First-principles data

## Al₄Ag₂CoTa (space group P4/mmm)
MS-PBEl results
calculated band gap: 0.00 eV

## In₃AuTi₄ (space group P4/mmm)
HISS+SOC results
calculated band gap: 0.00 eV

## AlIn₅As₂P₄ (space group P1), -0.5% biaxial strain parallel to (010)
HSE06 hybrid DFT results
calculated band gap: 1.55 eV

## Pd2NiSn4 (space group R-3m), +4.5% uniaxial strain along [1-100]
r2SCAN meta-GGA results
calculated band gap: 0.00 eV

## C₉H₈ClNO₃ (space group P-1), at p = 1.5 GPa
GW (G0W0 from r²SCAN) results
calculated band gap: 5.33 eV

## TaZrScO₆ (space group P4₂nm), +2.25% shear, axes [001] and [110]
HSE06 hybrid DFT results
calculated band gap: 4.89 eV

## corundum-type indium sesquioxide
DSH results
calculated band gap: 3.53 eV
measured: optical gap 3.08 eV (rhombohedral (corundum-type), from the matched diffraction card and hexagonal indexing, powder, UV-visible absorption)

## NbV2Ge6 (space group C222), -2.25% biaxial strain in the (010) plane
optB88-vdW results
calculated band gap: 0.00 eV

## Zn₄NbTi (space group F-43m)
SCAN results
calculated band gap: 0.00 eV

## zinc fluorotitanate (space group Fm-3m), at p = 8 GPa
GW (G0W0 from r²SCAN) results
calculated band gap: 8.59 eV

## ordered Mg₀.₂₅Hg₀.₇₅Te (space group R3m)
HSE06 hybrid DFT results
calculated band gap: 0.41 eV

## In₂BiLaO₆ (space group Pmn2₁), +0.5% biaxial strain parallel to (010)
DFT (PBEsol) results
calculated band gap: 2.78 eV

## Ga₂Au₂Sr (space group Fddd), at the lattice parameters of SrRh₂Ga₂
r2SCAN meta-GGA results
calculated band gap: 0.00 eV

## Ba2PdF6 (space group I4/mmm)
r2SCAN meta-GGA results
remark: doubtful: a missing or small moment may come from starting with too little spin, or none
calculated band gap: 0.00 eV

## tristrontium dinitride (space group C2/m)
HSE06 hybrid DFT results
calculated band gap: 1.52 eV

## ZnTi₂Zr₂ (space group Cmmm)
DFT (PBEsol) results
calculated band gap: 0.00 eV

## RbCsBr₂I₄ (space group R-3m)
DD-r²SCANH results
calculated band gap: 3.29 eV

## CuAg4 (space group Immm)
HSE06 hybrid DFT results
calculated band gap: 0.00 eV

## lead borophosphate (space group P3₁21), at p = 1.5 GPa
vdW-DF2 results
calculated band gap: 4.49 eV

## ReCaF₆ (space group R-3)
HSE06 hybrid DFT results
calculated band gap: 4.08 eV

## NiTaSi₂ (space group Cmcm), at the lattice parameters of ZrNiSi₂
r²SCAN+rVV10 results
calculated band gap: 0.00 eV

## TiZr₂CN₂ (space group P3m1), +2.4% shear, axes [0001] and [1-100]
HSE06 hybrid DFT results
calculated band gap: 0.00 eV

## Pd₄Zr₂HfAs₄ (space group Pm), under uniaxial strain of +2.25% in the [001] direction
BLYP results
calculated band gap: 0.00 eV

## TaLaSr₂O₆ (space group R-3), at the lattice parameters of Ca₂LaTaO₆
HSE06 hybrid DFT results
calculated band gap: 5.43 eV